First-principles data

According to MACE-MPA-0 (machine-learned potential), θ-TaN [P-6m2] (-2.4% biaxial strain in the (0001) plane) has a lowest ω$_{opt}$(Γ) (< 0 if imaginary) of 434.4 cm-1. At the GGA-PBEsol level, Hf3SnO8 [Pmm2] (+2% uniaxial strain along [100]) shows an electron band mass of 0.43 mₑ. At the GGA-PBE level, PbGe5 [C2/m] (+1.5% uniaxial strain along [100]) shows a maximum distance from Ge to its first-shell neighbors of 2.722 Å and an average Poisson strain of -0.363 %. In the lab, Bi2O3 (phase not stated) shows a band gap of 2.8 eV (n-type). According to GLLB-SC, trigonal bismuth oxide (Bi$_2$O$_3$) [P-3m1] (at a pressure of 1.5 GPa) has a calculated E$_{gap}$ of 2.63 eV. According to GGA-PBEsol, rhombohedral CoNi$_3$ [R-3m] (ε_[0001] = -1.5%, uniaxial) has an a-axis lattice constant of 2.452 Å, a c of 23.69 Å, a calculated density of 9.490 g/cm^3, a mean nearest-neighbor separation of 2.424 Å, a minimum first-shell coordination distance d$_{min}$ of Co of 2.419 Å and a maximum distance from Co to its first-shell neighbors of 2.452 Å. Experimentally, Si0.75Ge0.25 (diamond-type random alloy, Fd-3m) has a highest zone-centre phonon of 502 cm⁻¹ (film, 300 K, Raman scattering). At the r²SCAN level, GeSi3 [P-4m2] (remark: without LO-TO splitting) shows an ω$_{max}$(Γ) of 495 cm-1. At the SevenNet-0 (machine-learned potential) level, rhombohedral In$_4$PAsSb$_2$ [R3m] shows a bulk modulus of 39 GPa. At the HSE06@PBE level, trigonal In$_2$GaAl$_3$N$_6$ [P31m] (ε_[0001] = +2.4%, uniaxial) shows a calculated minimum vertical band gap of 2.314 eV. According to GGA-PBE, trigonal HfTa$_2$O$_6$ [P-3m1] has an electronic DOS in a window of about ±0.2 eV centered on the Fermi energy of 0.269 states/eV per atom. According to optB88-vdW, rhombohedral Ga$_2$NP [R3m] has an electronic DOS in a window of about ±0.2 eV centered on the Fermi energy of 0.080 states/eV per atom. At the GGA-PBE level, tetragonal CoRu [P4/mmm] (remark: doubtful) shows a net magnetic moment μ of 0.31 μ_B/atom. At the MACE-MPA-0 (machine-learned potential) level, trigonal LiSbS$_2$ [P3m1] (remark: without LO-TO splitting) shows an ω$_{max}$(Γ) of 326 cm-1. According to r²SCAN, orthorhombic GeSi$_2$O$_6$ [C222] has a calculated E$_{gap}$ of 5.32 eV. In the lab, unstrained SiH (P-3m1) shows a volume of 17.15 Å³/atom (diffraction). According to r²SCAN+D3(BJ), SiH [P-3m1] (-2% biaxial strain in the (0001) plane) has a volume per atom of 15.6 Å³/atom. At the GGA-PBEsol level, monoclinic Mn$_3$Fe$_3$Ga$_2$ [C2/m] ((010) biaxial strain, ε$_∥$ = +2.4%, ε$_⊥$ = 0) shows an electronic DOS in a window of about ±0.2 eV centered on the Fermi energy of 0.960 states/eV per atom, a spin polarisation in the vicinity of the Fermi level of -1.88 %, a maximum spin magnetic moment on a single atom of 2.079 Bohr magnetons and an average of the two in-plane principal stresses (tension taken as positive) of 8.156 GPa. At the MACE-MPA-0 (machine-learned potential) level, tetragonal NbZrO$_4$ [P-4m2] shows a lowest ω$_{opt}$(Γ) (< 0 if imaginary) of 39.63 cm-1.